formula	symmetry	case	observed	functional	remark	result
ordered Hf0.5Zr0.5N	P-6m2, No. 187	-	-	PBEsol	-	elastic constant C33 562.7 GPa; elastic constant C44 128.4 GPa; Drude plasma energy (mean over directions) 5.018 eV; Drude plasma energy (in the basal plane) 3.532 eV; Drude plasma energy (along c) 7.113 eV; resistivity times mean free path, ρλ (mean over directions) 13.34 10⁻¹⁶ Ω m²
GaS	-	sheet	-	PBEsol	-	calculated band gap 2.5 eV
Mg3CdZn2Se6	P3m1, No. 156	-	-	MS2	-	electron effective mass 0.15 m_e
Na2VAlO4	C2/m	spins ferromagnetic	-	revPBE	-	density of states within about 0.4 eV of the Fermi level 0.284 states/eV per atom; spin polarisation near the Fermi level 99.63 %; largest spin moment on one atom 1.499 μB
Ni6BSi2	P-62m, No. 189	-	volume = 10.38 Å³/atom (diffraction)	PBE	-	volume 10 Å³/atom
L21 Co2FeAl	-	uniaxial strain ∥ [001]: +1.5%, transverse dimensions constant	CoFe0.5Al0.5 (Pm-3m): ordered moment = 2.68 μB (film, 10 nm, for Fe, 300 K, XMCD sum rules)	PBE+rVV10L	-	mean Fermi velocity 6.366 10⁵ m/s; largest spin moment on one atom 2.760 μB
NiCdO4	Amm2, No. 38	at 15 GPa	-	vdW-DF-C09	-	volume 10 Å³/atom
ZnCdSi2O6	Cm, No. 8	biaxial ε∥ = -1.5%, (010) plane	-	PBEsol	-	electron effective mass 0.32 m_e
Ti2Fe4SnC	R-3m, No. 166	-	-	PBEsol	-	volume 12 Å³/atom
NbO2	C2/m	-4.5% uniaxial strain along [001]	unstrained NbO2 (I41/a): density = 5.9 g/cm³ (X-ray)	PBE	-	lattice constant a 13.29 Å; lattice constant b 3.920 Å; lattice constant c 6.561 Å; density 5.127 g/cm³; mean distance to the nearest neighbour 1.940 Å; shortest distance from O to its first shell of neighbours 1.785 Å
Cd2Fe2OF6	Fd-3m, No. 227	-	-	PBE+U	-	lattice constant a 10.56 Å
Y2OSe2	-	sheet	-	HSE06	-	electron affinity 4.3 eV
HfSSe	P-3m1, No. 164	P-3m1 site ordering, fraction of unlike pairs = 38%	-	PBE+D3(BJ)	-	energy relative to the P3m1 order with 38% unlike pairs -2.871 meV/atom
Ni4InGaAl2	Pmmm, No. 47	-	-	PET-OMat-S (machine-learned potential)	-	bulk modulus 141 GPa
Cs2K4Ni2O5	P42/mnm, No. 136	-	-	PBE+U	-	formation energy -1.3 eV/atom
SnCO4	C2, No. 5	-	-	r2SCAN	-	electron effective mass 0.61 m_e
Nb3Ga	Pm-3n, No. 223	constrained to the V3Ga lattice	-	BLYP	-	density of states within about 0.2 eV of the Fermi level 1.144 states/eV per atom
ordered Hf0.25Zr0.75O2	P-4m2, No. 115	-	-	r2SCAN	doubtful	hole mass (harmonic mean over directions) 1.566 m_e
TiBiSc2O6	R32, No. 155	-	-	PBE	-	largest spin moment on one atom 0.249 μB
Ni5Ga3	Cmmm	-	-	PBEsol	doubtful: it includes the strain energy of another functional's geometry	formation energy -0.4 eV/atom
Pd3Fe	Pm-3m, No. 221	constrained to the Co3Fe lattice	-	SevenNet-0 (machine-learned potential)	-	longitudinal speed of sound in a polycrystal 6.152 km/s; transverse speed of sound in a polycrystal 3.293 km/s; elastic Debye temperature 489.4 K
CdCoTi2O6	Pmc21, No. 26	-	-	r2SCAN	-	magnetic moment 0.3 μB/atom
ordered AlP0.75As0.25	Amm2, No. 38	-	-	LDA	-	calculated band gap 1.2 eV
MgZn4O5	C2/m	-1% biaxial strain in the (001) plane	-	r2SCAN	-	longest distance from Zn to its first shell of neighbours 2.161 Å; strain normal to the (001) plane 0.987 %
Mg2SnSiO6	R3, No. 146	-	-	PBEsol	doubtful	hole mass (harmonic mean over directions) 2.082 m_e
rock-salt AgCl	Fm-3m	+0.75% uniaxial strain along [110]	unstrained AgCl (Fm-3m): refractive index = 2.0622 (at 589.3 nm); unstrained AgCl (NaCl type, Fm-3m): electronic permittivity = 4.01	PBEsol	-	lowest optical phonon at the zone centre (negative if imaginary) 113.8 cm⁻¹; mean electronic relative permittivity 5.468; long-wavelength refractive index (mean over directions) 2.338
HfAsI	P3m1, No. 156	biaxial ε∥ = +2%, (0001) plane	-	PBE+D3(BJ)	-	static dielectric constant 20
Hf2ZrTiO8	Cm, No. 8	uniaxial strain ∥ [001]: +3%	-	PBEsol	-	volume 13 Å³/atom
Ti2ZrS5Se	P3m1, No. 156	-	-	PBE+D3(BJ)	doubtful	density of states within about 0.2 eV of the Fermi level 0.127 states/eV per atom
GdFeAl	Amm2	-	-	PBE+U	-	formation energy -0.2 eV/atom
TaWC2	R-3m, No. 166	uniaxial strain ∥ [1-100]: +1.6%	-	PET-OMat-S (machine-learned potential)	-	energy relative to the unstrained cell 3.658 meV/atom; uniaxial stress, positive in tension 6.512 GPa
Cs2PbCdCl6	P4/mmm, No. 123	-	-	PBEsol	-	electron effective mass 0.37 m_e